1. cubic Laves phase Cr2Zr: LDA lowest ω_opt(Γ) (< 0 if imaginary) 189.5 1/cm
2. orthorhombic Zn3MgS2Se2 (#42): revPBE0 calculated band gap E_g 3.69 eV
3. cubic W5Nb3 (#229): MACE-MPA-0 (machine-learned potential) V/N 16.8 Å^3/atom
4. orthorhombic Pb2Hf (#63): optB88-vdW (remark: doubtful) DOS near E_F (about ±0.2 eV) 0.397 states/eV per atom
5. rhombohedral Li3AsS3Te (#160): GGA-PBEsol (remark: without LO-TO splitting) highest phonon wavenumber at q = 0 (without LO–TO splitting) 440 1/cm
6. tetragonal PbTlBr3 (#140): PET-OMAD-S (machine-learned potential) lowest ω_opt(Γ) (< 0 if imaginary) -40.19 1/cm
7. rhombohedral RhCu2Cl6 (#148): optB88-vdW+U net spin moment 0.11 Bohr magnetons per atom
8. SrPbO3 (R-3c): LDA+U+SOC calculated band gap E_g 0.61 eV [expt.: SrPbO3 (Pnma): band gap = 1.76 eV (optical)]
9. rhombohedral AlIn6As6Sb (#160): HSE06 (remark: doubtful: it includes the strain energy of another functional's geometry) E_form -0.35 eV per atom
10. trigonal Al3CoNi2 (#156): r²SCAN calculated band gap E_g 0.00 eV
11. rhombohedral Pb3MgS3Se (#160), (0001) biaxial strain, ε = +1.5%: r²SCAN median ħω of optical transitions 3.600 eV, energy difference ΔE with respect to the unstrained lattice 3.026 meV/atom, ⟨σ_∥⟩ (tension positive) 1.313 GPa
12. tetragonal ordered Zr0.75Ti0.25O2 (#121), (001) biaxial strain, ε = +0.8%: HSE06 (remark: doubtful) effective mass of electrons 1.51 m₀